Computed values

According to revPBE+D3, AlTiNi₂ (Fm3̄m) has a spin moment at the Ni site of 0.00 Bohr magnetons.
At the HSE06 level, rhombohedral nickel subsulfide shows a spin moment at the Ni site of 0.00 Bohr magnetons.
At the r2SCAN level, nickel carbonate (NiCO₃) (R3̄c) shows a spin moment at the Ni site of 1.67 Bohr magnetons. As measured, NiCO3 (R-3c) has an ordered moment of 1.9 μB (for Ni, at 4.5 K, by neutron diffraction, on a powder).
At the optB88-vdW level, cubic antiperovskite Ni₃MgC shows a spin moment at the Ni site of 0.00 Bohr magnetons.
At the r2SCAN level, inverse spinel NiFe2O4 (Imma) shows a spin moment at the Ni site of 1.56 Bohr magnetons. When NiFe2O4 (inverse spinel, Fd-3m) is measured, the ordered moment is 2.22 μB (for Ni, octahedral B site, neutron diffraction).
At the r2SCANh level, O'3-sodium nickel oxide shows a spin moment at the Ni site of 0.90 Bohr magnetons. In the lab, it shows an ordered moment of 1 μB (monoclinic Jahn-Teller distorted layered structure, powder, for Ni, neutron diffraction).
At the r2SCANh level, kotoite-type nickel orthoborate shows a spin moment at the Ni site of 1.71 Bohr magnetons.
According to HSE06+D3, cubic nickel chromite (remark: D3 may have made this false) has a spin moment at the Ni site of 1.68 Bohr magnetons and a spin moment at the Cr site of 2.43 Bohr magnetons. Measurements on NiCr2O4 (Fddd) find an ordered moment of 1.83 μB (for Ni, 2 K, neutron powder diffraction) and an ordered moment of 1.49 μB (for Cr, 2 K, neutron powder diffraction).